First-principles data

crystal, symmetry, system, method, mean κ_lat (T = 300 K) [W m-1 K-1], in-plane (⊥ c) lattice thermal conductivity at room temperature [W m-1 K-1], c-axis lattice thermal conductivity at room temperature [W m-1 K-1], average lattice thermal conductivity of the isotopically pure crystal at room temperature [W m-1 K-1], lab value
MgZnSe2, R3m, at 6 GPa, PET-OMat-S (machine-learned potential), 8.694, 9.169, 7.743, 9.010, -
ZnGeP2, P-4m2, -, PET-OMat-S (machine-learned potential), 46.25, 48.41, 41.93, 52.81, "ZnGeP2 (I-42d): thermal conductivity 35 W/(m K) (single crystal, in the basal plane), thermal conductivity 36 W/(m K) (along c, 300 K); ZnGeP2 (chalcopyrite, I-42d): thermal conductivity 0.35 W/(cm K) (single crystal)"